First-principles data

Ni14SiTi in Amm2 was studied in DFT-r2SCAN, where its volume equals 10.8 Å³ per atom.
As2CdIn2Te in P3m1 was studied in r2SCAN+rVV10, where its volume equals 30.1 Å³ per atom.
Within DFT-r2SCAN, Sr2MnFe3As4 in P42/mcm is found to have a volume of 20.4 Å³ per atom.
AcGe2 in I41/amd was studied in DFT-r2SCAN, where its volume equals 26.2 Å³ per atom.
Ca2O8Pt3 in R-3m was studied in DFT-r2SCAN, where its volume equals 13.2 Å³ per atom. Experiment gives it a volume of 13.13 Å³/atom (diffraction).
CdF2·2H2O in I-4m2 was studied in r2SCAN+rVV10, where its volume equals 9.1 Å³ per atom.
Within DFT-r2SCAN, AlCoGeO5 in P-1 is found to have a volume of 9.6 Å³ per atom.
Be8Hg30MgSe40Tc in P1 was studied in r2SCAN+rVV10, where its volume equals 25.9 Å³ per atom.